| crystal | space group | system | measured | functional | result |
|---|---|---|---|---|---|
| AgHg6AlTe8 | P-42m, no. 111 | - | - | r²SCAN+rVV10 | mass density 7.29 g/cc; energy relative to competing phases 5 meV per atom; energy of cohesion 2.18 eV/atom; density of states at the Fermi level 0.00 per eV per atom |
| scheelite-type yttrium vanadate(112) surface | - | - | - | r²SCAN | surface formation energy 1.03 J/m2 |
| Sc2CrMoN5 | P2_1/m, no. 11 | - | - | r²SCAN | mass density 4.92 g/cc; energy relative to competing phases 87 meV per atom; energy of cohesion 5.80 eV/atom; density of states at the Fermi level 0.07 per eV per atom |
| Hf3Fe3Ga2Ge | P-62m, no. 189 | double counting: fixed, bands: pbesol, kelvin: 600 | - | PBEsol+DMFT at 600 K with a fixed double counting, paramagnetic | energy gap from paramagnetic DMFT 0.0 eV; ratio of the DMFT effective mass to the band mass 2.30; electronic specific heat coefficient γ per formula unit from dynamical mean-field theory 39.9 mJ/(mol K²); largest PM-state long-lived site magnetic moment along one axis calculated with DMFT 0.93 Bohr magnetons; largest instantaneous local magnetic moment along one axis from DMFT 1.98 Bohr magnetons |
| zinc-blende strontium monoxide | - | - | SrO (Fm-3m): volume 17.01 Å³/atom (diffraction) | r²SCAN+rVV10 | atomic volume 21.6 Å3/atom |
| GaTi3O6 | P-1, no. 2 | - | - | r²SCAN+U | enthalpy of formation -2.94 eV/atom |
| NiAs-type iron monoantimonide | - | - | - | r²SCAN | total magnetic moment per atom 0.00 Bohr magnetons per atom |
| Ge2S4F | C222_1, no. 20 | - | - | r²SCAN+rVV10 | enthalpy of formation -0.74 eV/atom |